Calculated properties

## 3C-silver
GFN1-xTB (tight binding) results
bulk modulus B0: 112 GPa
experiment: bulk modulus = 103.8 GPa (300 K, adiabatic)

## HfWSbP (space group Imm2), biaxial ε∥ = -2.4%, (001) plane
PET-MAD-S 1.6 (machine-learned potential) results
mean atomic volume: 18.4 A^3/atom

## intermetallic W2Ag (space group Fmmm), [100] axis strained by +1.5%, remaining dimensions unchanged
PET-OMAD-S (machine-learned potential) results
E_strain: 3.691 meV per atom
uniaxial normal stress (compression negative): 4.863 GPa

## antifluorite Rb2O (space group Fm-3m)
r²SCAN+D3(BJ) results
mean atomic volume: 25.2 A^3/atom
experiment: volume = 25.52 Å³/atom (diffraction)

## Sr2RuSnO6 (space group P4/mmm)
AM05 results
magnetic moment: 0.10 μ_B/atom

## CdHg2S3 (cadmium mercury sulfide) (space group Cm), biaxial ε∥ = -3%, (100) plane
PBEsol+D3(BJ) results
E_strain: 12.25 meV per atom
half-trace of the in-plane stress tensor (compression negative): -2.614 GPa

## Hg4SiS6 (space group Cc)
PW91 results
remark: doubtful: it includes the strain energy of another functional's geometry
formation energy per atom: -0.26 eV atom⁻¹

## NbC (space group F-43m)
GGA-PBEsol results
mean atomic volume: 13.8 A^3/atom
experiment: NbC (Fm-3m): volume = 11.16 Å³/atom (diffraction)

## In2PAs (space group I-42d), uniaxially strained by +1% along [001]
GGA-PBE results
unit cell dimension a: 6.051 angstrom
unit cell dimension c: 12.25 angstrom
calculated density: 4.970 g cm⁻³
⟨dNN⟩: 2.611 angstrom
minimum first-shell distance around As: 2.672 angstrom
maximum distance from As to its first-shell neighbors: 2.672 angstrom

## InGaSe2 (indium gallium selenide) (space group P63mc), biaxial ε∥ = -0.5%, (0001) plane
rev-vdW-DF2 results
mean atomic volume: 27.2 A^3/atom

## Ba2TiSnO6 (barium titanium tin oxide) (space group P4/mmm), biaxial ε∥ = -2.4%, (100) plane
GGA-PBE results
mean atomic volume: 13.5 A^3/atom

## ScCa2TaO6 (space group Pmm2)
GGA-PBE results
remark: doubtful
mh* (harmonic average over directions): 1.596 m_0

## Gd3Ru2IrGa8 (space group Immm)
PBE+U results
unit cell dimension a: 4.236 angstrom
cell parameter along the b axis: 9.793 angstrom
unit cell dimension c: 12.61 angstrom

## YTi2S4I (space group P4/mmm)
GGA-PBE results
density of states within about 0.2 eV of the Fermi energy: 0.550 states/eV per atom

## AgAlO2 (space group R-3m)
LDA results
mean atomic volume: 10.1 A^3/atom
experiment: AgAlO2 (P63/mmc): volume = 11.09 Å³/atom (diffraction)

## Al4Ta3C6 (aluminum tantalum carbide) (space group R-3m)
GGA-PBEsol results
formation energy per atom: -0.31 eV atom⁻¹